Simulation summary

orthorhombic germanium selenide; rev-vdW-DF2; length of lattice vector a: 11.00 Å; cell length b: 3.892 Å; lattice parameter c: 4.382 Å; calculated density: 5.365 g/cc; mean nearest-neighbour distance: 2.589 Å; mean interlayer spacing ⟨d⟩: 5.502 Å; vs experimental value: a = 10.84 Å (orthorhombic layered alpha phase, powder, Pnma setting, X-ray diffraction reference card, on the paper's own axes), density 5.6 g/cm³ (orthorhombic, 298 K)
Al6O in R-3m; r²SCAN; length of lattice vector a: 7.372 Å; lattice parameter c: 19.15 Å
indium gallium nitride (InGa2N3) in Cm; GGA-PBE; length of lattice vector a: 5.776 Å; cell length b: 10.02 Å; lattice parameter c: 5.782 Å; calculated density: 6.237 g/cc; mean nearest-neighbour distance: 1.997 Å; lattice parameter β (conventional cell): 109.4 degrees
ordered NbAs0.25P0.75 in Pmm2; r²SCAN; length of lattice vector a: 3.357 Å; cell length b: 3.374 Å; lattice parameter c: 11.54 Å
Sr2NCl (strontium nitride chloride) in R-3m, sulfur incorporated on the nitrogen sublattice (S_N), 1 in 7; GGA-PBE; length of lattice vector a: 3.972 Å; lattice parameter c: 21.22 Å; average distance from the dopant site to its 6 nearest neighbors: 2.889 Å; change in average atomic volume: 2.518 %
Hf5Si3N in P6_3/mcm, titanium incorporated on the hafnium sublattice (Ti_Hf) (8-fold site), 1 in 20; GGA-PBE; length of lattice vector a: 7.809 Å; lattice parameter c: 5.521 Å; average distance from the dopant site to its 8 nearest neighbors: 2.697 Å; change in average atomic volume: -0.863 %
t-selenium, chlorine at a substitutional site (Cl_Se), 1 in 27; PBE+D3(BJ); length of lattice vector a: 4.010 Å; lattice parameter c: 5.200 Å; average distance from the dopant site to its 2 nearest neighbors: 2.844 Å; change in average atomic volume: -0.697 %
ordered WS0.5Se1.5 in P3m1, vanadium incorporated on the tungsten sublattice (next to 3 S and 3 Se), 1 in 8; r²SCAN+D3(BJ); length of lattice vector a: 3.275 Å; lattice parameter c: 12.72 Å; average distance from the dopant site to its 6 nearest neighbors: 2.426 Å; change in average atomic volume: -0.798 %
ordered ScIn0.5Al0.5O3 in R3; LDA; length of lattice vector a: 5.163 Å; lattice parameter c: 13.84 Å
Zr-Sn compound Zr10Sn7 in P-31m; GGA-PBEsol; length of lattice vector a: 8.583 Å; lattice parameter c: 5.870 Å
ordered Sn0.25Si0.75O2 in Immm; GGA-PBE; length of lattice vector a: 5.681 Å; cell length b: 6.118 Å; lattice parameter c: 6.330 Å
Sn2SiGe3 in P3m1; GGA-PBEsol; length of lattice vector a: 4.188 Å; lattice parameter c: 10.29 Å; calculated density: 5.137 g/cc; mean nearest-neighbour distance: 2.517 Å; smallest separation between two non-hydrogen atoms: 2.393 Å
BiSeI (bismuth selenoiodide) in Pnma; PBE+D3(BJ); length of lattice vector a: 8.658 Å; cell length b: 4.208 Å; lattice parameter c: 10.51 Å; vs experimental value: a = 8.707, b = 4.22, c = 10.584 Å (on the paper's own axes)
H4FeMnO4 in P2/m; rVV10 (remark: not the ground state); length of lattice vector a: 4.584 Å; cell length b: 3.319 Å; lattice parameter c: 5.766 Å
ordered Mg0.5Cd0.25Zn0.25O in P3m1, chlorine incorporated on the oxygen sublattice (Cl_O) (next to 1 Mg and 3 Zn), 25% Cl; GGA-PBEsol; length of lattice vector a: 3.393 Å; lattice parameter c: 12.33 Å; average distance from the dopant site to its 4 nearest neighbors: 2.592 Å; change in average atomic volume: 19.09 %
GeSi7C8 in P3m1; GGA-PBE; length of lattice vector a: 3.119 Å; lattice parameter c: 20.43 Å
YF3 (yttrium fluoride) in Pm-3m; GGA-PBE; length of lattice vector a: 4.379 Å; calculated density: 2.885 g/cc; mean nearest-neighbour distance: 2.190 Å; average nearest-neighbor distance around Y (CN = 6): 2.190 Å; vs experimental value: YF3 (Pnma): density 5.07 g/cm³
ordered Sn0.5Ge0.25Si0.25 in P-4m2, boron incorporated on the silicon sublattice (B_Si), 1 in 8; GGA-PBEsol; length of lattice vector a: 4.238 Å; lattice parameter c: 6.005 Å; average distance from the dopant site to its 4 nearest neighbors: 2.303 Å; change in average atomic volume: -2.789 %
zirconium tantalum carbide (Zr3Ta2C5) in C2/m, titanium incorporated on the zirconium sublattice (Ti_Zr) (site 2 of 2), 1 in 9; r²SCAN; length of lattice vector a: 5.605 Å; cell length b: 3.237 Å; lattice parameter c: 13.40 Å; average distance from the dopant site to its 6 nearest neighbors: 2.273 Å; change in average atomic volume: -1.368 %
palladium nickel silicide (PdNiSi2) in Pmc2_1, lithium incorporated on the palladium sublattice (Li_Pd), 12.5% Li; GGA-PBEsol; length of lattice vector a: 3.267 Å; cell length b: 5.925 Å; lattice parameter c: 5.418 Å; average distance from the dopant site to its 10 nearest neighbors: 2.599 Å; change in average atomic volume: -0.473 %
PbSi4C5 in R3m, nitrogen incorporated on the carbon sublattice (N_C) (site 3 of 5), 1 in 15; GGA-PBE; length of lattice vector a: 3.195 Å; lattice parameter c: 40.47 Å; mean shortest interatomic distance from the doping site: 1.717 Å; change in average atomic volume: -0.306 %
Hf3TiS8 in P2/m; r²SCAN+D3(BJ); length of lattice vector a: 8.478 Å; cell length b: 3.573 Å; lattice parameter c: 8.505 Å; calculated density: 5.423 g/cc; mean nearest-neighbour distance: 2.488 Å; lattice parameter β (conventional cell): 93.39 degrees
ordered Mg0.5Cd0.5Te in R3m; GGA-PBEsol; length of lattice vector a: 4.576 Å; lattice parameter c: 22.34 Å; calculated density: 4.819 g/cc; mean nearest-neighbour distance: 2.794 Å; average nearest-neighbor distance around Cd (CN = 4): 2.810 Å
potassium lanthanum hafnium oxide (KLaHf2O6) in Imm2; GGA-PBE; length of lattice vector a: 5.866 Å; cell length b: 8.182 Å; lattice parameter c: 5.830 Å; calculated density: 7.488 g/cc; mean nearest-neighbour distance: 2.172 Å; smallest interatomic separation: 2.063 Å